formula; symmetry; system; experiment; method; remark; result
γ-InSe; R3m; sheet, 3 layers; bulk InSe (rhombohedral, R3m): smallest direct gap = 1.35 eV; r²SCAN+D3(BJ); -; computed Eg (direct) 1.277 eV
LaLiSb2; P4/nmm, no. 129; -; -; SevenNet-0 (machine-learned potential); -; elastic stiffness constant C44 17.98 GPa
chalcopyrite MgGeAs2; -; -; -; r²SCAN+rVV10; -; V/N 24.5 Å³ per atom
Ta3MoSe8; Cm; P substituting for Se (site 7 of 8), 12.5% P; -; rev-vdW-DF2; -; near-Fermi-level density of states (DOS, window half-width ≈ 0.4 eV) 0.586 states/eV per atom
delta-GaSe; P63mc; sheet, 2 layers; GaSe (P63mc): band gap = 3.0 eV (film, 2 layers, 77 K, scanning tunnelling spectroscopy); HSE06@PBE; -; computed Eg (direct) 2.256 eV
Co; Fd-3m, no. 227; (111) surface plane, 5.6 Å thick; -; DFT (PBEsol); -; "near-Fermi-level density of states (DOS, window half-width ≈ 0.2 eV) 1.315 states/eV per atom; spin polarization near EF -66.20 %; maximum local spin moment 1.868 Bohr magnetons"
ordered Hg0.4Zn0.6S; -; thin (11-20)-oriented layer, ≈8-Å-thick layer, indices in the ordered crystal's lattice basis; -; DFT (PBEsol); -; "unit-cell edge length a 6.770 angstrom; lattice parameter b 16.42 angstrom; average nearest-neighbor distance ⟨dNN⟩ 2.331 angstrom; geometric thickness (center to center of the outermost atoms) 6.751 angstrom"
ZrAlC2; P4/mmm; (110) surface, 11.4 Å film; -; DFT-LDA; -; computed band-gap energy 0.00 eV
rock-salt BaS; Fm-3m; (110) surface, 6.8 Å film; -; PBE+D3(BJ); doubtful: it includes the strain energy of another functional's geometry; E_surf 0.92 J m-2
ordered AlP0.5As0.5; Cm, no. 8; -; -; PET-OMat-S (machine-learned potential); -; V/N 22.2 Å³ per atom
MoTaCN; P3m1, no. 156; (11-20) surface plane, 5.8 Å thick; -; DFT (PBEsol); -; work function φ 3.92 eV
GaIn3AlP5; Pm, no. 6; -; -; r²SCAN+D3(BJ)-ATM; -; conduction-band effective mass 0.12 m_e
ScSi2TaO8; I-4m2, no. 119; Sb atom occupying a Si lattice site (site 2 of 2), substituted fraction x = 1/6; -; SCAN; -; "net spin magnetisation per cell 1 Bohr magnetons; maximum local spin moment 0.202 Bohr magnetons"
Al5Cu2Ag5; P3m1, no. 156; Pb atom occupying an Ag lattice site (next to 6 Ag and 6 Al), 20% Pb doping; -; DFT (r2SCAN); -; near-Fermi-level density of states (DOS, window half-width ≈ 0.4 eV) 0.347 states/eV per atom
GaIn2AsP2; Cc, no. 9; (010) surface plane, 18.5 Å thick; -; DFT-LDA; -; ionization potential (IP) 5.28 eV
ordered HgS0.5Te0.5; R3m, no. 160; (11-20) surface plane, 8.7 Å thick; -; PBE+D3; -; computed Eg (direct) 0.706 eV
AlSb; F-43m, no. 216; -; shear modulus = 33 GPa (polycrystal, 298 K), Young's modulus = 79.4 GPa (zincblende, isotropic polycrystal average), C11 = 87.7 GPa, C12 = 43.4 GPa, C44 = 41.6 GPa (cubic ZnS structure), Poisson's ratio = 0.33 (zincblende); DFT (PBE); -; "modulus of rigidity (Hill average) 28.85 GPa; Young's modulus (Voigt–Reuss–Hill average) 72.50 GPa; elastic stiffness constant C11 76.79 GPa; elastic stiffness constant C12 36.04 GPa; elastic stiffness constant C44 36.42 GPa; Poisson's ratio from the Hill-averaged bulk and shear moduli 0.257"
orthorhombic perovskite TiBaO3; -; Fe atom occupying a Ti lattice site, +0.5% (001) epitaxial strain, dopant fraction 1/6; -; DFT (PBE); -; "unit-cell edge length a 4.002 angstrom; lattice parameter b 5.838 angstrom; length of lattice vector c 5.813 angstrom; ⟨dNN⟩ (dopant site, 4-fold coordination) 1.914 angstrom; volume change per atom -0.622 %"
Ti3Co3Ge2Si; P3; Sb substituting for Ge (next to 3 Co and 6 Ti), 1 in 6; -; DFT (PBEsol); -; substitutional energy 0.92 eV
Li2ClF; P4/mmm, no. 123; -; -; DFT (PBEsol); doubtful: it includes the strain energy of another functional's geometry; formation energy per atom -2.25 eV/atom
FeMnV2; P4/mmm, no. 123; -; -; DFT (r2SCAN); doubtful; V/N 13.2 Å³ per atom
In3Ni2; P-3m1, no. 164; (10-10) surface plane, 3.8 Å thick; -; DFT (PBEsol); -; computed band-gap energy 0.00 eV
CsHSeO4; P21/c, no. 14; -; -; DFT (PBEsol); -; formation energy per atom -1.20 eV/atom
CdO; -; thin (001)-oriented layer, ca. 7 Å thick, outermost cadmium exchanged for manganese; -; DFT (PBEsol); -; work function φ 3.94 eV